DFT results

Zr₄NiGaN₂ (space group #187), biaxial ε∥ = -0.75%, (0001) plane / DFT-r2SCAN / a: 3.238 Å / lattice constant c: 13.54 Å / D_calc: 7.043 g/cm³ / mean nearest-neighbor separation: 2.405 Å / d_min(Ni–first shell): 2.692 Å / maximum first-shell bond length around nickel: 2.692 Å
TaIrCo4 (space group F-43m) / DFT-PBEsol / a: 6.579 Å / D_calc: 14.20 g/cm³ / mean nearest-neighbor separation: 2.452 Å / d_min(Co–first shell): 2.314 Å / maximum first-shell bond length around cobalt: 2.338 Å
L11 PtCu / DFT-r2SCAN / a: 2.715 Å / lattice constant c: 12.82 Å / D_calc: 15.74 g/cm³ / mean nearest-neighbor separation: 2.650 Å; vs measured: a = 2.7, c = 12.9 Å (L1_1 (rhombohedral, ordered)); PtCu (rhombohedral mineral, R-3m): density = 15.63 g/cm³ (calculated from X-ray cell)
PdRu₆Sn₄ (space group #156), under 6 GPa pressure / DFT-PBEsol / a: 4.353 Å / lattice constant c: 10.74 Å / D_calc: 11.19 g/cm³ / mean nearest-neighbor separation: 2.590 Å / d_min(Sn–first shell): 2.529 Å / maximum first-shell bond length around tin: 2.995 Å
HgSnAs₂ (space group #43) / DFT-PBEsol / a: 8.654 Å / cell parameter along the b axis: 8.659 Å / lattice constant c: 12.06 Å / D_calc: 6.898 g/cm³ / mean nearest-neighbor separation: 2.636 Å
Sn4Ta4TeSe3 (space group I4mm), -2% biaxial strain in the (001) plane / r2SCAN+D3(BJ) / a: 5.238 Å / lattice constant c: 19.51 Å / D_calc: 9.697 g/cm³ / mean nearest-neighbor separation: 2.794 Å / d_min(Ta–first shell): 2.728 Å / maximum first-shell bond length around tantalum: 3.149 Å
chalcopyrite copper aluminum sulfide (space group #122) / DFT-HSE06 / a: 5.330 Å / lattice constant c: 10.46 Å / D_calc: 3.458 g/cm³ / mean nearest-neighbor separation: 2.276 Å / d_min(S–first shell): 2.258 Å / maximum first-shell bond length around sulfur: 2.330 Å; vs measured: a = 5.32, c = 10.43 Å (chalcopyrite, 298 K), density = 3.47 g/cm³ (chalcopyrite)
CoTi2Si2 (space group C2/m) / DFT-r2SCAN / a: 9.436 Å / cell parameter along the b axis: 3.718 Å / lattice constant c: 8.896 Å / D_calc: 5.096 g/cm³ / mean nearest-neighbor separation: 2.355 Å / β (conventional cell): 118.3 °
SnS (space group P21/m) / r2SCAN+rVV10 / a: 4.254 Å / cell parameter along the b axis: 4.016 Å / lattice constant c: 5.979 Å / D_calc: 5.160 g/cm³ / mean nearest-neighbor separation: 2.625 Å / β (conventional cell): 108.2 °; vs measured: SnS (orthorhombic, Pnma): density = 5.08 g/cm³
lanthanum bismuthide (space group #123), under 3 GPa pressure / DFT-r2SCAN / a: 4.225 Å / lattice constant c: 3.455 Å / D_calc: 9.367 g/cm³ / mean nearest-neighbor separation: 3.451 Å / d_min(Bi–first shell): 3.451 Å / maximum first-shell bond length around bismuth: 3.455 Å
Ga₂Al₃P₅ (space group #160), +2.4% axial strain in the [112̄0] direction / DFT-r2SCAN / a: 3.866 Å / lattice constant c: 47.12 Å / D_calc: 3.019 g/cm³ / mean nearest-neighbor separation: 2.366 Å / d_min(P–first shell): 2.365 Å / maximum first-shell bond length around phosphorus: 2.387 Å
Pb₃Hg₂S₄Te (space group #160), under 6 GPa pressure / DFT-r2SCAN / a: 4.077 Å / lattice constant c: 49.39 Å / D_calc: 8.959 g/cm³ / mean nearest-neighbor separation: 2.841 Å / d_min(Hg–first shell): 2.752 Å / maximum first-shell bond length around mercury: 2.946 Å
AgNaIn₂Te₄ (space group #121) / DFT-HSE06 / a: 6.415 Å / lattice constant c: 14.02 Å / D_calc: 5.013 g/cm³ / mean nearest-neighbor separation: 2.844 Å
BeCdZnSe₃ (space group #44), -1.2% axial strain in the [010] direction / DFT-HSE06 / a: 3.952 Å / cell parameter along the b axis: 3.904 Å / lattice constant c: 17.55 Å / D_calc: 5.198 g/cm³ / mean nearest-neighbor separation: 2.397 Å / d_min(Be–first shell): 2.290 Å
ZIS (space group #186) / rev-vdW-DF2 / a: 3.897 Å / lattice constant c: 24.63 Å / D_calc: 4.339 g/cm³ / mean nearest-neighbor separation: 2.459 Å; vs measured: a = 3.85, c = 24.68 Å (polytype IIb, 300 K); ZnIn2S4 ((III)a layered polytype, R3m): density = 4.42 g/cm³
HgCN2 (space group P21/c), at 2 GPa / r2SCAN+rVV10 / a: 5.437 Å / cell parameter along the b axis: 6.998 Å / lattice constant c: 6.464 Å / D_calc: 6.929 g/cm³ / mean nearest-neighbor separation: 1.442 Å / d_min(Hg–first shell): 2.109 Å; vs measured: HgCN2 (P21/c): a = 5.552 Å (diffraction by Liu et al., on the paper's own axes)